Simulation summary

When As2LaLiV (space group No. 47) is calculated with GGA-PBEsol, the volume is 19.1 Å³ per atom. We ran EAM (force field) on CsCl-type CuZr (biaxially strained by -0.75% in the (001) plane) and found that its volume is 16.2 Å³ per atom. When NbO4Ru (space group No. 65) (biaxially strained by +2.4% in the (001) plane) is calculated with GGA-PBE, the volume is 11.8 Å³ per atom. When S6SnTi2 (space group No. 164) is calculated with rev-vdW-DF2, the volume is 20.3 Å³ per atom. When dichromium triselenide (Cr2Se3) (space group No. 148) (+0.75% [0001] uniaxial strain) is calculated with GGA-PBEsol, the volume is 18.5 Å³ per atom. In experiments on unstrained Cr2Se3 (R-3), the volume is 19.49 Å³/atom (diffraction). When C4NbTiW2 (space group No. 25) (pressure: 5 GPa) is calculated with PET-OMat-S (machine-learned potential), the volume is 10.7 Å³ per atom. When Al2CoRu (space group No. 123) (pressure: 9 GPa) is calculated with GGA-PBE, the volume is 12.2 Å³ per atom. When ordered Ga0.25Al0.75P0.5As0.5 (space group No. 6) (biaxially strained by +1% in the (001) plane) is calculated with PET-OMat-S (machine-learned potential), the volume is 22.5 Å³ per atom.